LiTaOsSn in F-43m
functional: DFT-r2SCAN
B0: 188 GPa

GdNi2Hg in Pmma
functional: DFT-r2SCAN
Hg 5d PDOS per atom integrated over occupied states: 9.9
barycentre of the filled part of the Hg 5d band referenced to the Fermi energy: -7.87 eV

KAuPSe2S in C2/m
functional: r2SCAN+rVV10
principal EFG component Vzz at the Se site: 40.9 ×10²¹ V/m²
EFG asymmetry parameter η at the Se site: 0.94
principal EFG component Vzz at the S site: 19.2 ×10²¹ V/m²
EFG asymmetry parameter η at the S site: 0.10
magnitude of e²qQ/h at the S site: 32.1 MHz
position of the highest-frequency peak in the sulfur NQR spectrum: 16.1 MHz

La3AlS6 in Cmc2_1
functional: r2SCAN+rVV10
elastic shear modulus: 25.0 GPa
E: 66.3 GPa
Poisson's coefficient ν: 0.33
density ρ: 4.08 g/cm3
bulk modulus (K): 63.9 GPa
universal anisotropy: 0.26

Gd3ScO in Pm-3m
functional: DFT-r2SCAN
O 2p PDOS per atom integrated over occupied states: 4.8
barycentre of the filled part of the O 2p band referenced to the Fermi energy: -5.48 eV

NiCo2O6 in C2/m
functional: r2SCAN+U+rVV10
magnetization M: 0.00 μ_B/atom

Cu5Au in Cmmm
functional: DFT-r2SCAN
absorption cross section per particle volume (C_abs/V) for a small sphere immersed in water, 400 to 700 nm: 28 μm²/μm³
absorption cross section per particle volume (C_abs/V) for a small sphere immersed in water, 700 to 1350 nm: 1.5 μm²/μm³

Sr2Ca3Mg in Cmmm
functional: DFT-r2SCAN
B0: 16 GPa

Cs2ThSe3 in C2/m
functional: r2SCAN+rVV10 shifted to the HSE06 gap
direct absorption onset at α = 1 μm⁻¹: 3.51 eV
computed E_onset − Eg: 0.25 eV
direct absorption onset at α = 10 μm⁻¹: 3.70 eV
direct-transition absorption coefficient α(589 nm): 0.00 per μm
maximum theoretical PV efficiency for a 0.5-micrometer-thick absorber (direct absorption only): 1.1 %

CsErTa6Cl18 in P-31c
functional: r2SCAN+rVV10
VB1–VB2 splitting: 0.06 eV

NbRh4Al5 in P4/mmm
functional: DFT-r2SCAN
real part ε1 of the complex permittivity for 633 nm light: -2.4
imaginary relative permittivity (2nk) at 633 nm: 18

Pd3Pt5 in R-3m
functional: DFT-r2SCAN
magnetization M: 0.07 μ_B/atom

SnSiP in Cmcm
functional: r2SCAN+rVV10
elastic constant C44: 65.7 GPa
elastic constant C55: 25.2 GPa
elastic constant C66: 11.8 GPa

GaNpO4(OH)2 in P-1
functional: DFT-r2SCAN
hole eff. mass (17° from [10−1]): 1.2 m0
hole eff. mass (19° from [111]): 2.5 m0
hole effective mass at 15° from the normal to the ac plane: 3.8 m0

Tl2Ra3O5Cl2 in I4/mmm
functional: DFT-r2SCAN
wavelength of the dip in R(λ): 700 nm
R at the reflectance dip: 12 %

ScNbFe4 in F-43m
functional: r2SCAN+SOC
spin magnetisation: 0.99 T
experiment: Sc0.5Nb0.5Fe2 (alloy, P63/mmc): saturation moment per atom = 0.1433 μB (4 K, magnetometry)